First-principles data

HISS+SOC predicts that HgCd3STe3 in P3m1 has a cell volume per atom of 32.1 Å³/atom. WC predicts that Al3Fe4Ge in P4/mmm has a DOS near EF (about ±0.2 eV) of 0.984 states/eV per atom, a degree of spin polarisation around EF of -51.00 % and a largest single-site spin moment (m_max) of 0.645 Bohr magnetons. r²SCAN gives β-cristobalite SiO2 in I-42d a cell volume per atom of 15.0 Å³/atom. As measured, SiO2 (P3121) has a volume of 12.58 Å³/atom (diffraction). PET-OMat-S (machine-learned potential) gives AlInB2N4 in Pmm2 a bulk modulus of 222 GPa. r²SCAN gives NiMoZrSi3 in Amm2 a formation enthalpy of -0.44 eV per atom. TASK predicts that BiSb3P4O4 in P1 has an average electron effective mass of 0.37 m₀. SOGGA predicts that YSi2 in P6/mmm (+0.8% uniaxial strain along [0001]) has a DOS near EF (about ±0.2 eV) of 0.575 states/eV per atom, a Fermi velocity averaged over the Fermi surface of 7.007 10⁵ m/s, an energy difference ΔE with respect to the unstrained lattice of 0.565 meV per atom and a uniaxial normal stress (compression negative) of 1.014 GPa. r²SCAN gives MoSnSe4 in Cm (remark: doubtful: it includes the strain energy of another functional's geometry) a formation enthalpy of -0.30 eV per atom. r²SCAN gives Cd2CaCs2S4 in C2/m (using the Cs2CaCd2Se4 cell parameters) a mean distance to the closest neighbouring atom of 2.849 Å and an avg. 1NN shell distance (S site) of 2.607 Å. GGA-PBEsol predicts that InKS2 in R3m has a G_VRH of 25.28 GPa, a Hill Young's modulus EH of 64.51 GPa, a c11 of 86.42 GPa, a c12 of 37.90 GPa and a c13 of 23.39 GPa. GGA-PBEsol predicts that ZrIr2Ga in I4/mmm has a c13 of 191.4 GPa, a c33 of 326.4 GPa, a c44 of 94.26 GPa, a Poisson's ratio (Hill) of 0.343, a vL (polycrystal) of 4.819 km/s and an aggregate shear-wave velocity VS of 2.354 km/s. GGA-PBEsol predicts that La2SrBaSe6 in Cm has a cell volume per atom of 35.1 Å³/atom. r²SCAN predicts that SnAl2HgBr4 in C2/m has a DOS near EF (about ±0.4 eV) of 0.155 states/eV per atom. LDA (VWN) gives A15 AuTa3 in Pm-3n a DOS near EF (about ±0.2 eV) of 1.491 states/eV per atom. r²SCAN+D3(BJ) gives SnTiS4 in P-3m1 ((0001) plane strained biaxially by +2.25%, remaining dimensions unchanged) an energy difference ΔE with respect to the unstrained lattice of 10.99 meV per atom and an average in-plane normal stress (+ tensile, − compressive) of 3.659 GPa. r²SCAN+D3(BJ) gives GaIn3Se3S in Cm (at 2 gigapascals) a cell parameter a of 16.16 Å, a lattice parameter b of 3.864 Å, a c of 6.703 Å, a density ρ of 5.470 g/cm^3, a mean distance to the closest neighbouring atom of 2.509 Å and a smallest first-neighbour distance of gallium of 2.436 Å.